{"compound": "BaZrO3", "space_group": "I4/mcm", "method": "PBEsol", "volume [Å³ per atom]": 14.6, "experimental value": "BaZrO3 (Pm-3m): volume 14.73 Å³/atom (diffraction)"}
{"compound": "ZrIr6Ge3Si3", "space_group": "P-6m2", "method": "PBEsol", "volumetric mass density [g/cc]": 13.01, "average distance from each atom to its closest neighbor [Å]": 2.489, "lattice parameter a [Å]": 5.412, "unit-cell parameter c [Å]": 7.784, "avg. NN distance at the Ir site (10 neighbors) [Å]": 2.638}
{"compound": "GaAs", "system": "under biaxial strain of +2% in the (110) plane, other dimensions fixed", "method": "GFN1-xTB (tight binding)", "lowest Γ-point phonon frequency excluding acoustic modes (imaginary reported as negative) [cm^-1]": 193.7}
{"compound": "AgBiV₄O₁₂", "space_group": "P-1", "system": "under 5 GPa", "method": "PBEsol", "computed VBM–CBM gap [eV]": 0.58}
{"compound": "GeC11", "space_group": "P-6m2", "method": "PET-OMat-S (machine-learned potential)", "remark": "doubtful: it includes the strain energy of another functional's geometry", "E_f [eV per atom]": 0.89}
{"compound": "Zr6Au2Cu", "space_group": "C2/m", "system": "+3.6% shear strain between [010] and [100]", "method": "EAM (force field)", "remark": "doubtful: it relaxed to a cell whose proportions differ from the given one's by over 8%", "strain-induced change in total energy [meV per atom]": 0.831, "tangential stress [GPa]": 0.350}
{"compound": "GaN", "system": "-1.5% biaxial strain parallel to (0001)", "method": "PBEsol", "strain-induced change in total energy [meV per atom]": 7.195, "⟨σ∥⟩ (tension positive) [GPa]": -6.812}
{"compound": "Ga₃B₂P₃Sb₂", "space_group": "R3m", "method": "PET-OMAD-S (machine-learned potential)", "lowest Γ-point phonon frequency excluding acoustic modes (imaginary reported as negative) [cm^-1]": 34.55}
{"compound": "Si₄GeCSn₂", "space_group": "Cm", "system": "+1.5% biaxial strain parallel to (001)", "method": "MACE-MPA-0 (machine-learned potential)", "strain-induced change in total energy [meV per atom]": 3.539, "⟨σ∥⟩ (tension positive) [GPa]": 1.749}
{"compound": "CaSrTi₂O₆", "space_group": "Pmm2", "system": "+1.5% uniaxial strain parallel to [100]", "method": "PBE", "volume [Å³ per atom]": 12.3}
{"compound": "Ba₂ZrPbO₆", "space_group": "Fm-3m", "method": "r2SCAN+rVV10", "computed VBM–CBM gap [eV]": 2.66}
{"compound": "VMoC", "space_group": "I-4m2", "method": "PET-OMat-S (machine-learned potential)", "C44 [GPa]": 96.59}